Simulation summary

rhombohedral CsYTe3O8 [R-3, #148] by optB86b-vdW → heat of formation -1.8 eV/atom
cubic Cd4As2Br3 [Pa-3, #205] by r²SCAN → heat of formation -0.6 eV/atom
marcasite-type OsP2 [Pnnm] by vdW-DF3-opt2 → heat of formation -0.5 eV/atom; vs measured: formation enthalpy = -31.5 kcal/mol (298 K)
orthorhombic Cs2SO4 by optB86b-vdW → heat of formation -2.0 eV/atom; vs measured: formation enthalpy = -339.4 kcal/mol (298 K)
Li2PbGeS4 [I-42m] by optB88-vdW → heat of formation -0.9 eV/atom
Heusler Ni2VGa by vdW-DF3-opt2 → heat of formation -0.3 eV/atom
inverse Heusler Fe2CoGa by LAK → heat of formation 0.0 eV/atom
zinc-blende InSb by HSE06, corrected for spin-orbit coupling → heat of formation -0.2 eV/atom; vs measured: formation enthalpy = -30.5 kJ/mol (cubic, 298 K)
orthorhombic Cs2ZnGe3Te8 [P212121, #19] by r2SCAN, corrected for spin-orbit coupling → heat of formation -0.5 eV/atom
cubic GaSb by vdW-DF3-opt2 → heat of formation -0.1 eV/atom; vs measured: formation enthalpy = -41.9 kJ/mol
monoclinic Li2WO3(TeO3) [P21/c, #14] by r2SCAN+rVV10, corrected for spin-orbit coupling → heat of formation -2.0 eV/atom
α-Ta5Si3 [I4/mcm] by HSE → heat of formation -0.7 eV/atom; vs measured: formation enthalpy = -76 kcal/mol (298 K)